Calculated properties

When AuBe5-type Ni5Zr [#216] is calculated with revPBE+D3, the spin moment of Zr is 0.01 μB and the spin moment of Ni is 0.24 μB.
When perovskite terbium scandate (at the r²SCAN equilibrium geometry) is calculated with DD-RSH-CAM (remark: 4f levels left out), the calculated least direct gap is 7.81 eV. As measured, TbScO3 (Pnma) has a band gap of 5.61 eV (film, ellipsometry).
We ran vdW-DF3-opt2 on Li2WO3(TeO3) [P21/c] and found that its formation energy is -2.03 eV per atom.
When lillianite Bi2Pb3S6 is calculated with SCAN, the calculated least direct gap is 0.88 eV.
We ran r²SCAN+rVV10 on 1T-zirconium(IV) selenide [#164] (remark: the highest polar mode's) and found that its TO phonon at Γ is 252 cm⁻¹.
We ran G0W0 from r²SCAN on chalcopyrite zinc germanium diphosphide [#122] (at the r²SCAN equilibrium geometry) and found that its calculated band gap is 2.05 eV. When it is measured, the band gap is 2.0 eV (single crystal, absorption edge and electroreflectance).
We ran r²SCANh on monoclinic potassium ytterbium double tungstate (remark: in its own antiferromagnetic order) and found that its magnetic moment is 0.00 μB per atom.
When ZnGdCsTe3 [#63] is calculated with PBE+D3, the spin moment of Gd is 6.90 μB.
When lutetium monosilicide [#63] is calculated with DFT (r2SCAN), the lattice constant a is 4.135 Å, the lattice constant b is 10.231 Å and the lattice constant c is 3.750 Å. Experiment gives LuSi (Cmcm) a = 4.15, c = 3.75 Å (on the paper's own axes).
We ran TASK on antifluorite dipotassium monosulfide (lattice parameters and atomic positions from r2SCAN+rVV10) and found that its calculated least direct gap is 5.33 eV.
When rock-salt RbCl [Fm-3m] is calculated with DFT (PBEsol), the electronic permittivity is 2.39. Measurements on RbCl (Fm-3m) find an electronic permittivity of 2.2 (square of refractive index).
We ran DFT (r2SCAN) on HgBa2S5 [#62] and found that its formation energy is -1.34 eV per atom.
When Tl2BiP2S7 [C2/c] is calculated with LAK, the lattice constant a is 23.607 Å, the lattice constant b is 6.873 Å, the lattice constant c is 19.168 Å and the cell angle β is 120.57 degrees.
We ran RPBE on dicesium tin hexaiodide double perovskite and found that its highest phonon at Γ with LO-TO splitting is 156 cm⁻¹.
When dimagnesium silicide [#225] is calculated with PET-OMAD, Reuss's bound at 300 K, on a structure that the potential relaxed and DFT didn't, the bulk modulus is 52 GPa. Experiment gives it a bulk modulus of 55 GPa.
We ran r²SCAN0 on perovskite BaZrS3 [Pnma] and found that its lattice constant a is 7.102 Å, its lattice constant b is 9.998 Å and its lattice constant c is 7.021 Å. As measured, BaZrS3 (Pnma) has a = 7.076, b = 9.991, c = 7.027 Å (single crystal, 296 K, single-crystal X-ray diffraction, on the paper's own axes).
When BiBa6B3S12 [#14] is calculated with LAK, the formation energy is -1.65 eV per atom.
When cubic Laves phase Ir2Y is calculated with r²SCANh, the formation energy is -0.90 eV per atom. In experiments on it, the formation enthalpy is -178 kJ/mol (give or take 0.029, by direct-synthesis calorimetry).
We ran QSGW on cubic aluminium antimonide (lattice parameters and atomic positions from r2SCAN+rVV10) and found that its calculated least direct gap is 2.74 eV. When it is measured, the smallest direct gap is 2.3 eV (300 K).
We ran r²SCAN0 on face-centered cubic elemental rhodium and found that its lattice constant a is 3.764 Å. Measurements on it find a = 3.804 Å (fcc).
When Cu3N [Pm-3m] is calculated with revTPSS, the volume is 13.5 Å³ per atom. As measured, it has a volume of 13.87 Å³/atom (diffraction).
When Au2LaGe2 [#139] is calculated with HSEsol, the formation energy is -0.69 eV per atom.
When fcc caesium is calculated with r²SCAN+rVV10, the lattice constant a is 7.795 Å.
When ZnCs2Ge3Te8 [#19] is calculated with HSE06+D3, the calculated band gap is 1.10 eV. Experimentally, it has a band gap of 1.07 eV (orthorhombic).